tetragonal Sr2MgWO6 (strontium magnesium tungstate) in I4/m by HSE06 → calculated band gap 4.5 eV; vs lab value: band gap 3.6 eV (powder, diffuse reflectance)